## carbon (C) in Fd$\bar{3}$m
HSE06 hybrid DFT results
calculated smallest direct gap: 7.006 eV
expt.: smallest direct gap = 7.02 eV (diamond, single crystal, 295 K, reflectance)

## Al$_{5}$InP$_{6}$ in P3m1
MACE-MPA-0+D3(BJ) (machine-learned potential) results
remark: without LO-TO splitting
highest zone-center phonon frequency: 453 cm⁻¹

## CoPd in P4/mmm
DFT (PBEsol) results
lattice constant a: 2.629 Å
lattice constant c: 3.688 Å
density: 10.77 g/cm³
mean distance to the nearest neighbour: 2.618 Å
shortest distance from Pd to its first shell of neighbours: 2.618 Å
longest distance from Pd to its first shell of neighbours: 2.629 Å

## FeTiLa$_{2}$O$_{6}$ in P4/mmm
DFT (PBE) results
volume: 12 Å³ per atom

## PbZrGeSiO$_{8}$ in P2
MACE-MPA-0 (machine-learned potential) results
remark: without LO-TO splitting
highest zone-center phonon frequency: 692 cm⁻¹

## TeMoO$_{6}$ in P4/mbm
r2SCAN meta-GGA results
calculated smallest direct gap: 0.623 eV

## MoW$_{2}$S$_{6}$, ultrathin sheet, strained -1% along both in-plane axes
rVV10 results
electron affinity: 4.0 eV

## titanium(IV) carbide (TiC) in Fm$\bar{3}$m, lattice parameters set to VC values
optB86b-vdW results
remark: without LO-TO splitting
highest zone-center phonon frequency: 651 cm⁻¹

## caesium hydride (CsH) in Pm$\bar{3}$m
DFT (PBE) results
calculated band gap: 2.6 eV
expt.: CsH (Fm-3m): band gap = 4.4 eV (at zero pressure)

## W2Se3S, sheet
Stillinger-Weber (force field) results
remark: without LO-TO splitting
highest zone-center phonon frequency: 462 cm⁻¹

## ordered InTe$_{0.5}$Se$_{0.25}$S$_{0.25}$ in P3m1
PBE+D3(BJ) results
shear modulus (Hill average): 13.51 GPa
Young's modulus (Hill average): 34.69 GPa
elastic constant C11: 56.55 GPa
elastic constant C12: 19.38 GPa
elastic constant C13: 16.07 GPa
elastic constant C33: 33.28 GPa

## ordered SnS$_{0.5}$Se$_{0.5}$ in R$\bar{3}$m
TPSS results
volume: 26 Å³ per atom

## ordered Ba$_{0.5}$Sr$_{0.5}$NbO$_{3}$ in Fm$\bar{3}$m
DFT (PBE) results
volume: 14 Å³ per atom

## GeCO$_{4}$ in F$\bar{4}$3m
DFT-LDA results
volume: 15 Å³ per atom

## rock-salt stannous telluride, under biaxial strain of +3% in the (001) plane
DFT (PBEsol) results
volume: 33 Å³ per atom
expt.: unstrained SnTe (Fm-3m): volume = 31.11 Å³/atom (diffraction)

## Mg$_{2}$SbS$_{2}$ in P6$_{3}$/mmc
r2SCAN+D4 results
formation energy: -0.7 eV per atom